First-principles data

crystal, symmetry, system, theory, result, measured
V8O, P42/mnm, -, r2SCAN meta-GGA, volume 12 Å³/atom, -
Sr3GeO, Pnma, -, PBE0, net moment 0.0 μB/atom, -
tetragonal Ga₂GeTe, I4̄2d, -, HSE06+D3, calculated least direct gap 1.27 eV; calculated band gap with spin-orbit coupling 1.09 eV; density 5.51 g/cm³; energy above competing phases -8 meV/atom, -
trigonal SnZrSe₄, P3̄m1, "temperature: 900, bands: hse06, carriers: electrons, doping: 19", "AMSET without the carriers' screening of phonons (r2SCAN's bands fitted to HSE06's, with spin-orbit coupling)", Seebeck coefficient with 10¹⁹ electrons per cm³ at 900 K by AMSET -450 μV/K; peak power factor with electrons at 900 K by AMSET 15.2 μW/(cm K²); peak power factor with electrons at 900 K by AMSET along the best axis 22.5 μW/(cm K²); ratio of the best axis's peak power factor with electrons at 900 K by AMSET to the worst axis's at that doping 19.2; peak figure of merit with electrons at 900 K for an assumed lattice 0.80, -
rhombohedral V₃C₂, R3̄m, -, r2SCAN meta-GGA, bulk modulus 253 GPa, -
coesite (SiO₂), -, -, r2SCAN meta-GGA, depth of absorption at 30.4 nm by TDDFT 20.6 nm; depth of absorption at 58.4 nm by TDDFT 6.2 nm; reflectance at 30.4 nm by TDDFT 0.81 %; reflectance at 58.4 nm by TDDFT 15.0 %, -
quadruple perovskite Cr₄Cu₃YO₁₂, -, -, r2SCAN+U, shear modulus 124 GPa; Young's modulus 316 GPa, -
cubic TiCa₆O₈, Fm3̄m, -, "r2SCAN, quasi-harmonic to first order", mean linear thermal expansion at 300 K by r2SCAN 11.02 10⁻⁶/K; mean linear thermal expansion from 300 to 1000 K by r2SCAN 12.5 10⁻⁶/K; mean Grüneisen parameter at 300 K by r2SCAN 1.54; thermal pressure coefficient at 300 K by r2SCAN 3.70 MPa/K, -
ThGe2, Cmmm, -, r2SCAN meta-GGA, density 8.88 g/cm³; energy above competing phases -50 meV/atom; cohesive energy 5.24 eV/atom; states at Fermi level 0.32 per eV per atom, ThGe2 (orthorhombic): density 8.64 g/cm³
tetragonal VPrO₄, I4₁/amd, -, "r2SCAN, Reuss's bound at 300 K", Reuss bulk modulus at 300 K by r2SCAN 117.3 GPa, -
CaNiSn, P21/c, -, r2SCAN meta-GGA, volume 22 Å³/atom, -
SrNi3S3, P63/m, -, r2SCAN+rVV10, shear modulus 34 GPa; Young's modulus 89 GPa, -
trigonal Al₂Mg₂Po₅, P3̄m1, -, r2SCAN+rVV10, energy of formation -0.4 eV/atom, -
tetragonal HgNa₂O₂, I4/mmm, -, r2SCAN with spin-orbit coupling, spin splitting at the valence edge in r2SCAN 0.000 meV; linear coefficient of the valence edge's spin splitting in r2SCAN 0.00 eV Å; share of Rashba's pattern in the valence edge's spins in r2SCAN 0.00 %; spin splitting at the conduction edge in r2SCAN 0.000 meV; linear coefficient of the conduction edge's spin splitting in r2SCAN 0.00 eV Å, -
trigonal ordered Mg₀.₂Zn₀.₈Se, P3m1, -, r2SCAN+rVV10, density 4.88 g/cm³; energy above competing phases 18 meV/atom; cohesive energy 3.14 eV/atom, -
Sc2TiO5, Cmc21, temperature: 300, Boltzmann equation in the hybrid HSE06, "mean lattice thermal conductivity at 300 K by the Boltzmann equation in HSE06 9.12 W/(m K); lattice thermal conductivity in its worst direction at 300 K by the Boltzmann equation in HSE06 8.00 W/(m K); ratio of the best direction's lattice thermal conductivity to the worst's at 300 K by the Boltzmann equation in HSE06 1.23; mean width of the phonons, as a share of their frequency, at 300 K by the Boltzmann equation in HSE06 2.23 %; share of the lattice thermal conductivity that is tunnelling between modes at 300 K by the Boltzmann equation in HSE06 6.99 %", -
tetragonal Ca₄OF₆, P4₂/nmc, "temperature: 300, mass of: Ca, mass: 137.3", "Boltzmann equation in r2SCAN, with Ca's mass set to 137.3", "mean lattice thermal conductivity at 300 K by the Boltzmann equation in r2SCAN, with one element's mass changed 4.45 W/(m K); lattice thermal conductivity in its best direction at 300 K by the Boltzmann equation in r2SCAN, with one element's mass changed 4.51 W/(m K); lattice thermal conductivity in its worst direction at 300 K by the Boltzmann equation in r2SCAN, with one element's mass changed 4.35 W/(m K); ratio of the best direction's lattice thermal conductivity to the worst's at 300 K by the Boltzmann equation in r2SCAN, with one element's mass changed 1.04; mean lattice thermal conductivity with one isotope of each element at 300 K by the Boltzmann equation in r2SCAN, with one element's mass changed 4.49 W/(m K); mean width of the phonons, as a share of their frequency, at 300 K by the Boltzmann equation in r2SCAN, with one element's mass changed 3.35 %", -
B2 FeSi, -, -, r2SCAN meta-GGA, density 6.88 g/cm³; energy above competing phases 10 meV/atom; cohesive energy 4.93 eV/atom; states at Fermi level 0.12 per eV per atom, FeSi (P213): density 6.1 g/cm³
cubic Ru₂LiSi, Fm3̄m, -, isotropic Eliashberg theory in PBEsol, superconducting temperature by isotropic Eliashberg theory 4.4 K, -
orthorhombic AlLa₃Te₆, Cmc2₁, -, "strained cells' levels (r2SCAN, without spin-orbit coupling)", electrons' deformation potential 2.0 eV, -
orthorhombic GaFeMgO₄, Imma, -, r2SCAN+U, free path beyond which half of the heat is carried at 300 K by the Boltzmann equation in r2SCAN+U 155.2 nm; share of the heat-carrying phonons' scattering that is by four-phonon collisions at 300 K by the Boltzmann equation in r2SCAN+U 3.8 %, -
rhombohedral In₄C₃, R3̄m, -, r2SCAN meta-GGA, shear modulus 59 GPa; Young's modulus 150 GPa, -
cubic GaK₃F₆, Fm3̄m, -, HSE06 hybrid DFT, calculated band gap 8.4 eV, -
trigonal ordered Sn₀.₂₅Ge₀.₇₅O₂, P3₂21, (101̄1) slab, r2SCAN meta-GGA, ionization energy 7.6 eV, -
tetragonal AgTbOSe, P4/nmm, -, r2SCAN meta-GGA, bulk modulus 85 GPa, -
trigonal Ba₃P₂S₈, P3̄m1, -, HSE06 hybrid DFT, energy of formation -1.4 eV/atom, -
AgHgF6, P-1, -, HSE06 hybrid DFT, calculated band gap 1.3 eV, -
BaGa2GeS6, P1, -, G0W0 with spin-orbit coupling, calculated band gap 4.3 eV, "BaGa2GeS6 (trigonal, R3): band gap 3.23 eV"
Sr6YAl(BO3)6, R-3, -, r2SCANh, energy of formation -3.2 eV/atom, -
monoclinic Cr₂MnS₄, C2/m, -, r2SCAN meta-GGA, largest atomic moment 4.23 μB; magnetisation 0.00 T; lead of parallel spins over the best other order -52 meV per magnetic atom, "Cr2MnS4 (Fd-3m): ordered moment 4.7 μB (powder, for Mn, 4.2 K, neutron diffraction), net moment 0.176 μB/atom (roughly, in a non-collinear structure of the Yafet–Kittel type, at 1.8 K, by SQUID magnetometry, on a single crystal)"
monoclinic Na₃GeTaSi₃O₁₂, Cc, -, r2SCAN meta-GGA, lattice thermal conductivity in its best direction at 300 K by the Boltzmann equation in r2SCAN 1.42 W/(m K), -
tetragonal SnOsSc₂, P4/mmm, -, r2SCAN meta-GGA, "spin polarisation of the current, negative for the minority spin 0.00 %; lowest plasma frequency of any direction 3.72 eV; highest plasma frequency of any direction 4.36 eV; resistivity times mean free path 24.4 10⁻¹⁶ Ω m²; resistivity times mean free path, along the best axis 18.8 10⁻¹⁶ Ω m²; resistivity times mean free path, along the worst axis 28.6 10⁻¹⁶ Ω m²", -